First-principles data

Ge₅Sn in Imm2, orthorhombic; LAK; calculated band gap Eg 0.0 eV
V3Mn3Sn2 in Pm, at 7.5 GPa; PBEsol; calculated band gap Eg 0.0 eV
ZrGe₃O₈ in C222, orthorhombic, on the lattice of ZrTi3O8; HSEsol; calculated band gap Eg 3.5 eV
ReSTe in F-43m, cubic; HSE06; calculated band gap Eg 0.6 eV
gold(I) bromide, free-standing 2D crystal, +6% uniaxial strain in its plane, at right angles to a shortest lattice vector; HSEsol; calculated band gap Eg 3.0 eV
germanium dioxide in P4₂/mnm, tetragonal, on the lattice of TiO2; PBEsol; calculated band gap Eg 0.6 eV; vs experiment: unstrained GeO2 (rutile, P42/mnm): band gap = 4.68 eV (10 K, optical absorption)
W₂Mo₂Se₃Te₅ in P3m1, trigonal, +0.8% biaxial strain in the (0001) plane; HSE06@PBE (remark: doubtful: the step to a band edge, which was taken from another method's bands, may not hold here); calculated band gap Eg 0.7 eV
Pb2SnTiO6 in Pmm2; HSEsol; calculated band gap Eg 3.3 eV
NiW intermetallic in P4/mmm, tetragonal, +3.6% shear strain between [100] and [001]; AM05; calculated band gap Eg 0.0 eV
magnesium mercury selenide MgHg₄Se₅ in I-4m2, tetragonal; PBE0; calculated band gap Eg 0.8 eV
copper cadmium germanium selenide in I-42m, tetragonal; r2SCAN; calculated band gap Eg 0.2 eV; vs experiment: band gap = 1.2 eV (tetragonal stannite, single crystal, 300 K, optical absorption)
tantalum niobium oxide TaNbO₅ in Pm, monoclinic, at 4 GPa; GW (G0W0 from PBE); calculated band gap Eg 3.5 eV
HfSi₂N₄ in Pm, monoclinic, -3% uniaxial strain along [010], other dimensions held; GFN1-xTB (tight binding); calculated band gap Eg 1.6 eV
potassium copper chloride K₂CuCl₄ in P4/mmm, tetragonal; HSE06 (remark: not the ground state); calculated band gap Eg 2.4 eV
magnesium mercury telluride Mg₃HgTe₄ in P-43m, cubic, at 2 GPa; PBE; calculated band gap Eg 1.3 eV
rhombohedral lanthanum aluminate; PBE; calculated band gap Eg 4.0 eV; vs experiment: band gap = 5.6 eV (perovskite)
boron nitride, free-standing 2D crystal, +0.75% biaxial strain in its plane; HSEsol; calculated band gap Eg 5.8 eV
La2ScTaO7 in Cmmm; HSE06; calculated band gap Eg 4.3 eV
magnesium chloride in I-42d, tetragonal; PBE; calculated band gap Eg 5.3 eV; vs experiment: MgCl2 (R-3m): band gap = 9.2 eV
tin scandium tantalum oxide Sn₂ScTaO₆ in Fm-3m, cubic, at 10 GPa; LAK; calculated band gap Eg 2.4 eV
wurtzite zinc telluride in P6₃mc, hexagonal; PBE0@PBE; calculated band gap Eg 3.0 eV; vs experiment: ZnTe (P63mc): band gap = 2.3 eV (nanostructure, micro-photoluminescence of single nanowires at room temperature)
indium monosulfide, free-standing 2D crystal; r2SCAN; calculated band gap Eg 2.4 eV
TlGeN2 in P63/mmc, at 6 GPa; PBE; calculated band gap Eg 0.0 eV
Cd₂SeTe in P3m1, trigonal, +1.6% biaxial strain in the (0001) plane; HSE06@PBE; calculated band gap Eg 0.8 eV
magnesium lead sulfide Mg₃PbS₄ in Pm-3m, cubic; RPBE; calculated band gap Eg 0.0 eV
nickel scandium tin oxide NiSc₂SnO₆ in P-6m2, hexagonal; PBEsol+U; calculated band gap Eg 0.0 eV
silica in P2₁2₁2₁, orthorhombic; PBE; calculated band gap Eg 5.6 eV; vs experiment: SiO2 (phase not stated): band gap = 9.0 eV (300 K)
SrPbTi2O6 in I-42m; PBEsol; calculated band gap Eg 1.8 eV; vs experiment: Pb0.5Sr0.5TiO3 (alloy): optical gap = 3.55 eV (film)
sodium chloride; GW (G0W0 from PBE); calculated band gap Eg 7.9 eV; vs experiment: band gap = 8.5 eV (NaCl structure, approximate value)
tin antimonide Sn₃Sb in Pm, monoclinic, on the lattice of Bi3Sb; LDA; calculated band gap Eg 0.0 eV
yttrium gallium nitride YGa₂N₃ in P-3m1, trigonal, on the lattice of YSc2N3; HSE03; calculated band gap Eg 1.6 eV
Ge₅Si₁₁ in Pm, monoclinic, +1% biaxial strain in the (001) plane, other dimensions held; PBE0@PBE; calculated band gap Eg 1.7 eV